Simulation summary

At the r2SCAN0 level, silver aluminum selenide (AgAlSe₂) (P-4m2) shows a volume of 24.4 Å3/atom. In experiments on AgAlSe2 (I-42d), the volume is 23.83 Å³/atom (diffraction).
According to SCAN, ruthenium dinitride (RuN₂) (Pnnm) has a volume of 9.0 Å3/atom.
According to HISS, Sr₂ZnCd₃Sn₂Si₂ (C2) has a volume of 24.4 Å3/atom.
According to PBEsol, Ti₂Pt₂GeC (R3m) has a volume of 15.7 Å3/atom.
At the r2SCAN level, Cu₃VS₃Se (R3m) (under uniaxial strain of +0.75% in the [11-20] direction) shows a volume of 20.0 Å3/atom.
According to rSCAN, GeSi₃ (P-4m2) (-0.75% isotropic strain within the (001) plane) has a volume of 20.5 Å3/atom.
At the r2SCAN level, SrGeNb₂O₈ (C2/m) (-3% isotropic strain within the (001) plane) shows a volume of 14.4 Å3/atom.
At the HSE06+D3 level, InSiS₃ (P-31m) shows a volume of 22.2 Å3/atom.
According to r2SCAN+D3(BJ)-ATM+SOC, In₆P₃AsSb₂ (P3m1) has a volume of 28.8 Å3/atom.
At the HSE06 level, K₂OsO₂Br₃Cl (Fmm2) shows a volume of 27.9 Å3/atom.
At the PBEsol level, V₂Pt₃Zn (P4/mmm) shows a volume of 13.9 Å3/atom.
According to LDA, TaPtAl (F-43m) has a volume of 17.7 Å3/atom.